DFT results

When Cs3KAg2As2 in Pm, monoclinic (on the lattice of Cs3KAg2P2) is calculated with HSE06, the calculated energy gap is 1.60 eV.
When Hg2Zn3Se3Te2 in Cm, monoclinic is calculated with Stillinger-Weber (force field), the frequency of the lowest Γ-point optical mode (negative values denote imaginary frequencies) is 48.90 1/cm.
When germanium monosulfide in Imma, orthorhombic (at 3 GPa) is calculated with vdW-DF-cx, the average DOS within approximately ±0.2 eV of the Fermi level is 0.075 states/eV per atom.
When C2H4Sb4 in P21/c, monoclinic (+1% biaxial strain in the (010) plane) is calculated with r2SCAN+D3(BJ), the calculated energy gap is 0.00 eV.
We ran PBEsol on Mo4Cr3WMn4Al4 in P-43m, cubic and found that its volume per atom is 13.1 A^3/atom.
When PuGa3 in Pm-3m, cubic is calculated with LDA, the average DOS within approximately ±0.4 eV of the Fermi level is 1.070 states/eV per atom, the Hill-averaged shear modulus GH is 65.64 GPa, the VRH-averaged elastic modulus E is 160.5 GPa, the maximum atom-resolved spin moment is 4.735 μ_B, the Voigt-Reuss-Hill Poisson ratio ν_VRH is 0.223 and the longitudinal wave velocity of the polycrystalline aggregate is 4.175 km/s.
When FeRhCu2 in P4/mmm, tetragonal is calculated with r2SCAN, the volume per atom is 12.5 A^3/atom.
We ran v2-sregTM on BaGeAs2O8 in C2/m, monoclinic (-1.6% biaxial strain in the (001) plane) and found that its calculated energy gap is 3.42 eV.
When HfSnS4 in C2/m (+1.5% biaxial strain in the (100) plane) is calculated with rev-vdW-DF2, the average DOS within approximately ±0.2 eV of the Fermi level is 0.114 states/eV per atom, the strain energy per atom is 4.183 meV per atom and the ⟨σ∥⟩ (tension positive) is 1.978 GPa.
When HfSnO4 in Pm, monoclinic is calculated with PBEsol (remark: doubtful: the cells may differ in a second way, such as a distortion that only some of them made, so their differences needn't come from the stated change), the compression modulus is 144 GPa.
We ran PET-OMat-S (machine-learned potential) on ZrTiVN3 in P3m1, trigonal (+0.8% biaxial strain in the (0001) plane) and found that its volume per atom is 10.3 A^3/atom.
When In2GeTe in I-42d, tetragonal is calculated with r2SCANh, the calculated energy gap is 0.57 eV.
We ran LAK on Nb2PtPd3 in Pmm2, orthorhombic and found that its average DOS within approximately ±0.2 eV of the Fermi level is 0.585 states/eV per atom.
When La2In2Ge in Cmcm, orthorhombic is calculated with MACE-MPA-0 (machine-learned potential), the ΔHf is -0.61 eV per atom.
When Nb5Ge3 in I4/mcm (at 5 GPa) is calculated with BEEF-vdW, the average DOS within approximately ±0.4 eV of the Fermi level is 0.448 states/eV per atom.
When TaNbZn4Tl2 in P4/mmm, tetragonal (-0.5% biaxial strain in the (110) plane) is calculated with r2SCAN, the volume per atom is 17.0 A^3/atom.
We ran r2SCAN on Rh2Al2Si in P-3m1, trigonal and found that its volume per atom is 14.8 A^3/atom.
When NbAg4 in R-3m, rhombohedral is calculated with HSE06, the ΔHf is 0.15 eV per atom.
When Fe2Co3Pt in P-3m1 (-1.2% uniaxial strain along [0001]) is calculated with PBEsol, the average DOS within approximately ±0.2 eV of the Fermi level is 0.924 states/eV per atom, the degree of spin polarisation around EF is -49.58 %, the maximum atom-resolved spin moment is 2.643 μ_B, the strain energy per atom is 2.298 meV per atom and the uniaxial stress (+ tensile, − compressive) is -4.914 GPa.
When Ca2NiN2 in C2/m, monoclinic (+1% uniaxial strain along [010]) is calculated with HSE06, the volume per atom is 15.3 A^3/atom. In the lab, unstrained Ca2NiN2 (I4/mmm) shows a volume of 15.56 Å³/atom (297 K, diffraction).
When hexagonal vanadium disilicide is calculated with r2SCAN, the elastic tensor component C33 is 476.0 GPa, the elastic tensor component C44 is 146.3 GPa, the Voigt-Reuss-Hill Poisson ratio ν_VRH is 0.166, the longitudinal wave velocity of the polycrystalline aggregate is 9.249 km/s, the polycrystalline shear wave velocity is 5.854 km/s and the Debye temperature (elastic) is 826.1 K. Experimentally, it has a C33 of 422.3 GPa (experimental value quoted from Chu et al. 1996), a C44 of 135.7 GPa (experimental value quoted from Chu et al. 1996), a Poisson's ratio of 0.167, a longitudinal speed of sound of 8.76 km/s (by ultrasonic measurement), a transverse speed of sound of 5.54 km/s (by ultrasonic measurement) and a Debye temperature of 665 K (calorimetric, low-temperature specific heat).
We ran HSE06 on Y3PdIn5 in P-62m, hexagonal (+1.5% uniaxial strain along [1-100]) and found that its average DOS within approximately ±0.2 eV of the Fermi level is 0.250 states/eV per atom, its strain energy per atom is 1.714 meV per atom and its uniaxial stress (+ tensile, − compressive) is 1.528 GPa.
When AlSiO3 in P-31m (+2% uniaxial strain along [1-100], other dimensions held) is calculated with HSE06+BSE, the energy of the lowest optically active exciton is 5.764 eV and the n_BSE(589 nm) is 1.850.
We ran HSE06 on W3Cr2 in P4/mmm, tetragonal and found that its average DOS within approximately ±0.2 eV of the Fermi level is 0.242 states/eV per atom.
We ran MS-PBEl on BaCdS2O8 in R-3 (remark: doubtful: it includes the strain energy of another functional's geometry) and found that its ΔHf is -1.76 eV per atom.
When Ba4Ta2O9 in P63/m, hexagonal (+2.4% uniaxial strain along [1-100]) is calculated with r2SCAN, the calculated energy gap is 4.52 eV.
We ran OFR2 on H-phase Ti2AlC and found that its average DOS within approximately ±0.2 eV of the Fermi level is 0.346 states/eV per atom.
We ran MGGAC on Au3AgIn3Sb2 in I-4m2, tetragonal (-3% biaxial strain in the (110) plane, other dimensions held) and found that its calculated energy gap is 0.00 eV.
We ran rVV10 on C2H7NS in Cc, monoclinic (at 1.5 GPa) and found that its average electron effective mass is 1.16 mₑ.
We ran r2SCAN+D3(BJ) on xenon in Im-3m, cubic (at 1.5 GPa) and found that its volume per atom is 49.5 A^3/atom.
We ran PBEsol on Ca2Ir4GaSi3 in P-4m2, tetragonal (remark: without LO-TO splitting) and found that its highest optical phonon frequency at Γ is 453 1/cm.
We ran LDA on Ti6C3S2 in C2/m (-2% biaxial strain in the (100) plane) and found that its average DOS within approximately ±0.4 eV of the Fermi level is 0.506 states/eV per atom.